Simulation summary

Formula; Symmetry; Case; lab value; Method; Remark; Result
Ga₂ZnGeP₄; I-42m, #121; -; -; evGW0; -; computed bandgap 2.25 eV
ThPt4Si; P6/mmm; (11-22) surface; -; PBEsol; -; γ_surf 1.51 J m-2
LiYSnTe3; Imm2; -; -; r²SCAN+rVV10; -; heat of formation -1.08 eV per atom
AlCrF6; R-3; -; -; r²SCAN+U; the magnetic order is undecided; "largest local moment 2.41 μ_B; μ0M 0.39 T; energy of the lowest non-ferromagnetic order relative to the ferromagnetic state 0.0 meV per magnetic atom"
MnY₂O₅; C2/m, #12; -; -; r2SCAN; -; heat of formation -3.21 eV per atom
Hf₄Na₂Cs₂Ge₃O₁₆; Cmm2, #35; -; -; r²SCANh; -; "computed minimum direct energy gap 4.97 eV; calculated density 4.49 g/cc"
Nb₁₁Ta₇Te₂₄; Pm, #6; -; -; rev-vdW-DF2; -; heat of formation -0.38 eV per atom
MgSnSbAs; I212121; (103) surface; -; r2SCAN; -; γ_surf 0.58 J m-2
TiPbO₃; R3m, #160; -; TiPbO3 (tetragonal perovskite, P4mm): highest zone-centre phonon 626.8 cm⁻¹ (ceramic, 300 K, unpolarised Raman); HSE06; without LO-TO splitting; highest-frequency Γ mode without LO–TO splitting 597 1/cm
Co₄Mn₃Hf; P4/mmm, #123; -; -; phonons alone in PBEsol, with the spins held in order, at 300 K; -; "ρph(300 K) 14.46 uOhm cm; phonon-limited electron MFP at 300 K 25.3 nm"
AlLaN₂; P2₁2₁2₁, #19; -; -; PBEsol; -; magnetic moment per atom 0.00 Bohr magnetons per atom
Be2PN3; Cmc21; temperature: 300; -; Boltzmann equation in r²SCAN; -; "average κL (r2SCAN, 300 K) 113.1 W/(m·K); minimum principal component of κph(300 K) from the BTE at the r²SCAN level 94.06 W/(m·K); ratio of largest to smallest principal lattice thermal conductivity at 300 K from the phonon Boltzmann equation at the r²SCAN level 1.43; mean relative phonon linewidth at 300 K (BTE, r2SCAN) 0.20 %; r2SCAN BTE coherent share of κ_lat at 300 K 0.19 %"
TiZnRbOF₅; Imma, #74; -; -; PBE0, of the electrons alone, at long wavelengths; -; "n_max − n_min 0.312; optical index n 1.605"
MgNaRbSb; P4/nmm, #129; -; -; r2SCAN; -; "photon-energy span of the optically clear window above the lowest-lying plasmon mode 0.44 eV; width of the photon-energy range with indefinite permittivity 0.68 eV; CIELAB chroma 22; CIE 1976 lightness (L*) 54; redness (a*) 22; b* component in CIE L*a*b* color space -1"
BiSbSeS3; C2/m; wavelength: 530, thickness: 500, diameter: 5, bias: 0, gap: HSE06, bands: semilocal; -; HSE06, with r²SCAN's spin-orbit correction; -; computed photodiode band gap 1.34 eV
Be2GaN; P63/mmc; -; -; r2SCAN; -; heat of formation -0.44 eV per atom
TaNaTeO₆; Imma, #74; -; -; r2SCAN; -; magnetic moment per atom 0.00 Bohr magnetons per atom
Zr₇I₆Br₈; R3, #146; temperature: 900, bands: hse06, carriers: holes, doping: 19; -; r²SCAN's bands fitted to HSE06's (with spin-orbit coupling); -; band gap used in the calculation (HSE06 with spin-orbit coupling) 1.00 eV
NdAsSe; Pnma, #62; -; -; r2SCAN; -; "G-modulus 49 GPa; E-modulus 121 GPa"
Zn₂SiAs₃; Imm2, #44; -; -; r2SCAN; -; "G-modulus 36 GPa; E-modulus 93 GPa"
PdFe₃; Fm-3m, #225; -; -; G0W0 from PBEsol; -; "inelastic lifetime τ of 2 eV electrons from PBEsol-based G0W0 2.1 fs; inelastic mean free path λ for electrons at 2 eV from one-shot GW with a PBEsol starting point 0.9 nm; inelastic mean free path λ for electrons at 5 eV from one-shot GW with a PBEsol starting point 0.9 nm; hole lifetime at 2 eV (G0W0 on PBEsol) 3.4 fs; PBEsol+G₀W₀ inelastic mean free path (IMFP) of 2 eV holes 0.6 nm; ratio of majority-spin to minority-spin electron inelastic mean free paths at 2 eV (G0W0 on PBEsol) 28.2"
Y₃Li₃Se₂O₁₂; Ia-3d, #230; -; -; HSE06; -; heat of formation -2.20 eV per atom
Bi₂Sb₂Te₃; R-3m, #166; -; -; r²SCAN+D4; -; bulk modulus K 33 GPa
MgCs₂Cl₄; Pnma, #62; temperature: 300; -; Boltzmann equation in r²SCAN; -; mean relative phonon linewidth at 300 K (BTE, r2SCAN) 36.32 %